Hf1 Li4 S4 [I-42m] by PBEsol+SOC (remark: without LO-TO splitting) => top zone-centre optical mode 447 cm-1
Pb4SnTe5 [R-3m] by DFT-r2SCAN (remark: without LO-TO splitting) => top zone-centre optical mode 126 cm-1
SrCa5P3At3 [Cm], at 6 GPa by DFT-PBEsol (remark: without LO-TO splitting) => top zone-centre optical mode 308 cm-1
Al1 Ga1 In2 Se4 [I-42m] by HISS (remark: without LO-TO splitting) => top zone-centre optical mode 411 cm-1
MoBr3 [R-3c] by DFT-HSE06 (remark: not the ground state; without LO-TO splitting) => top zone-centre optical mode 220 cm-1
C3 Hf2 Nb1 [P-3m1] by DFT-r2SCAN (remark: without LO-TO splitting) => top zone-centre optical mode 651 cm-1
Te [P3121] by PBEsol+D3(BJ) (remark: doubtful: it relaxed to a cell whose proportions differ from the given one's by over 8%; without LO-TO splitting) => top zone-centre optical mode 128 cm-1; vs experiment: highest zone-centre phonon = 141 cm⁻¹ (Raman at room temperature)
Au1 In1 Ni1 [Imma], uniaxial ε_[010] = +3%, ε⊥ = 0 by DFT-HSE06 (remark: without LO-TO splitting) => top zone-centre optical mode 227 cm-1
B1 Mg3 N3 [P4/mmm], +3% (001) biaxial strain by DFT-HSE06 (remark: without LO-TO splitting) => top zone-centre optical mode 1775 cm-1
Co1 La1 Sb2 [P4/nmm] by DFT-r2SCAN (remark: without LO-TO splitting) => top zone-centre optical mode 225 cm-1
Mo5 Ta1 [Cmmm], +1% (001) biaxial strain by DFT-r2SCAN (remark: without LO-TO splitting) => top zone-centre optical mode 270 cm-1
Ge6SiC [R3m], +1% uniaxial strain along [0001] by DFT-r2SCAN (remark: without LO-TO splitting) => top zone-centre optical mode 728 cm-1
Ba1 Ga3 Si1 [I4mm] by PET-MAD-S 1.6 (machine-learned potential) (remark: without LO-TO splitting) => top zone-centre optical mode 277 cm-1
Au2 Cd1 Si1 Te4 [I-42m], same cell size and shape as Au2ZnSiTe4 by PET-OMat-S (machine-learned potential) (remark: without LO-TO splitting) => top zone-centre optical mode 335 cm-1
Na2 P1 Rb1 [Fm-3m] by DFT-PBEsol (remark: doubtful: two programs disagree under PBEsol; without LO-TO splitting) => top zone-centre optical mode 157 cm-1
stannite-type Cu2CdGeTe4, uniaxial ε_[001] = +1.6%, ε⊥ = 0 by DFT-PBEsol (remark: without LO-TO splitting) => top zone-centre optical mode 215 cm-1